## AlVO4 (space group F-43m)
r2SCAN+D3(BJ)-ATM results
calculated minimum direct band gap: 3.958 eV

## Al5P3AsSb (space group R3m)
DFT-HSE06 results
calculated minimum direct band gap: 1.463 eV

## PbGe2Si2 (space group R3m)
HISS results
remark: doubtful
calculated minimum direct band gap: 0.253 eV

## Mg2Hg4Se5S (space group Cm), under biaxial strain of +1.5% in the (100) plane, other dimensions fixed
BEEF-vdW results
calculated minimum direct band gap: 0.212 eV

## Cd4HgSe5 (space group I-4m2)
HISS results
calculated minimum direct band gap: 1.456 eV

## Lu2CN2O2 (space group P6_3/mmc), with the lattice vectors of Y2CN2O2
DFT-HSE06 results
calculated minimum direct band gap: 5.028 eV

## Cd4HgS3Te2 (space group R3m)
HISS results
calculated minimum direct band gap: 0.650 eV
direction-averaged hole mass m_h (harmonic mean): 0.302 m0

## Ga2O3 (space group R3m), (0001) in-plane biaxial strain of -0.5%
DFT-HSE06 results
calculated minimum direct band gap: 3.810 eV
measured: unstrained Ga2O3 (β, C2/m): smallest direct gap = 4.9 eV (ARPES)

## P2Te2S (space group R-3m)
vdW-DF2 results
remark: doubtful
calculated minimum direct band gap: 0.564 eV

## NaB2NbO6 (space group R-3)
GW (G0W0@HSE06) results
calculated minimum direct band gap: 6.231 eV

## NbMnFeSn (space group F-43m)
DFT-HSE06 results
calculated minimum direct band gap: 1.735 eV
direction-averaged hole mass m_h (harmonic mean): 0.538 m0
G_VRH: 141.7 GPa
VRH-averaged elastic modulus E: 351.4 GPa
elastic constant C11: 406.8 GPa
elastic constant C12: 134.2 GPa

## zinc-blende GaSb (space group F-43m), at 3 GPa
DFT-HSE06 results
calculated minimum direct band gap: 1.220 eV
measured: GaSb (zinc blende, F-43m) at ambient pressure: band gap = 0.72 eV (300 K, optical absorption)

## ordered Zn0.5Hg0.5O (space group C2/c), (001) in-plane biaxial strain of -4.5%
DD-PBE0 results
calculated minimum direct band gap: 2.186 eV

## Cu2SiS3 (space group Cmc2_1), +2% uniaxial strain parallel to [100]
SG4 results
calculated minimum direct band gap: 1.521 eV
measured: unstrained Cu2SiS3 (Cc): band gap = 2.56 eV (powder)

## KRb2Cu3P2 (space group R-3m)
DFT-HSE06 results
calculated minimum direct band gap: 2.087 eV
direction-averaged hole mass m_h (harmonic mean): 1.030 m0

## In5AlP3As3 (space group P3m1)
DFT-HSE06 results
calculated minimum direct band gap: 1.087 eV
direction-averaged hole mass m_h (harmonic mean): 0.167 m0

## Lu2Ti2O7 (space group C2/m), +3% uniaxial strain parallel to [001]
DFT-HSE06 results
calculated minimum direct band gap: 5.546 eV
energy difference ΔE with respect to the unstrained lattice: 5.182 meV per atom
longitudinal stress in uniaxial tension (+) or compression (−): 3.971 GPa

## ZnReO3 (space group R-3)
AM05 results
calculated minimum direct band gap: 0.767 eV

## Ba3PtO4 (space group I4/mmm), (001) in-plane biaxial strain of -0.5%
DFT-HSE06 results
calculated minimum direct band gap: 2.987 eV
energy difference ΔE with respect to the unstrained lattice: 0.901 meV per atom
average in-plane normal stress (+ tensile, − compressive): -1.610 GPa

## Ga5N2P2As (space group Imm2)
DFT-PBEsol results
calculated minimum direct band gap: 0.435 eV

## GeSnO3 (space group R-3), with the lattice vectors of CdSnO3
DFT-r2SCAN results
calculated minimum direct band gap: 1.527 eV

## Bi2S2BrI (space group Pmm2)
DSH+SOC results
calculated minimum direct band gap: 1.641 eV

## B5N2P2As (space group R3m)
r2SCAN+SOC results
calculated minimum direct band gap: 0.562 eV

## ordered InSe0.5S0.5 (space group Cm), +1% uniaxial strain parallel to [010]
HSE06+D3(BJ) results
calculated minimum direct band gap: 2.094 eV